Cu2MnGaTe4 (I-4)
functional: GGA-PBEsol
lattice parameter a: 5.940 Å
c: 11.98 Å

WMoN2 (P3m1)
functional: GGA-PBEsol
lattice parameter a: 2.905 Å
c: 6.322 Å
ρ_calc: 11.06 g/cm³
mean nearest-neighbour distance: 1.981 Å
separation of the closest pair of atoms: 1.975 Å

BaSrTiSnO6 (I-4), Sb substituting for Ti, 1 in 4
functional: GGA-PBEsol
lattice parameter a: 5.699 Å
c: 8.145 Å
avg. dopant–NN distance (6 neighbors): 2.049 Å
atomic volume change ΔΩ/Ω0: 2.358 %

MoGeSi (No. 11)
functional: GGA-PBE
lattice parameter a: 6.239 Å
cell parameter along the b axis: 3.409 Å
c: 8.548 Å
ρ_calc: 7.186 g/cm³
mean nearest-neighbour distance: 2.551 Å
interaxial angle β in the conventional cell: 90.24 degrees

NbS2Cl2 (C2/m)
functional: PBE+D3(BJ)
lattice parameter a: 6.198 Å
cell parameter along the b axis: 11.07 Å
c: 6.566 Å
ρ_calc: 3.597 g/cm³
mean nearest-neighbour distance: 2.327 Å
interaxial angle β in the conventional cell: 110.9 degrees
measured: a = 6.278, b = 11.091, c = 6.693 Å (crystal structure determination, on the paper's own axes), density = 3.45 g/cm³ (monoclinic, X-ray density)

InGa3Te4 (P3m1), Sn substituting for In, 1 in 4
functional: PBE+D3(BJ)
lattice parameter a: 4.125 Å
c: 16.89 Å
avg. dopant–NN distance (4 neighbors): 2.834 Å
atomic volume change ΔΩ/Ω0: -0.001 %

MgZrSb2 (R-3m)
functional: GGA-PBEsol
lattice parameter a: 4.034 Å
c: 21.28 Å

polar orthorhombic zirconia
functional: r²SCAN
lattice parameter a: 5.288 Å
cell parameter along the b axis: 5.076 Å
c: 5.100 Å
ρ_calc: 5.979 g/cm³
mean nearest-neighbour distance: 2.070 Å
separation of the closest pair of atoms: 2.041 Å
measured: a = 5.26, b = 5.068, c = 5.077 Å (diffraction, on the paper's own axes); ZrO2 (α, monoclinic, P21/c): density = 5.68 g/cm³ (293 K)